Calculated properties

When the (102) surface of V20PdSi4C7 [Cmm2] is calculated with r2SCAN, the surface energy σ is 2.60 J/m^2.

We ran r2SCAN on a (1 0 -3)-oriented monoclinic Ba$_6$BiP$_3$ surface [P2$_1$/m, monoclinic] and found that its surface energy σ is 0.46 J/m^2.

When rutile germanium(IV) oxide [P4$_2$/mnm, tetragonal] (start: r²SCAN) is calculated with G0W0 from r2SCAN, the lowest direct E$_g$^QP (G0W0 from r2SCAN) is 4.40 eV and the offset of the smallest direct gap above the band gap in G0W0 starting from r2SCAN is 0.00 eV. In experiments on GeO2 (P42/mnm), the band gap is 4.6 eV (rutile, single crystal, spectroscopic ellipsometry).

When trigonal Hf$_6$ON$_2$ [P-31m, trigonal] is calculated with r2SCAN, the E$_{form}$ is -1.52 eV atom⁻¹.

We ran r2SCAN on orthorhombic SrCaGe [Pnma, orthorhombic] (temperature: 300, doping: 20) and found that its n-type N$_v$*K* at 300 K and a carrier density of 10²⁰ cm⁻³ is 1.1, its best-to-worst-axis S²σ ratio at 300 K, at the electron concentration that maximises the best-axis S²σ is 4.9, its p-type N$_v$*K* at 300 K and a carrier density of 10²⁰ cm⁻³ is 3.2 and its thermoelectric power factor (PF) anisotropy ratio, best/worst axis, with hole doping optimised for the best axis (T = 300 K) is 14.7.

We ran r2SCAN+rVV10 on a (1 0 0)-oriented monoclinic Sn$_2$Te$_5$ surface [C2/m, monoclinic] and found that its surface energy σ is 0.19 J/m^2.

When tetragonal BaHfN$_2$ [P4/nmm, tetragonal] is calculated with r2SCANh, the E$_{form}$ is -1.58 eV atom⁻¹.

We ran HSE06 on tetragonal trizinc diphosphide and found that its calculated direct gap E$_g$^dir is 1.20 eV. When Zn3P2 (P42/nmc) is measured, the band gap is 1.5 eV (tetragonal, direct).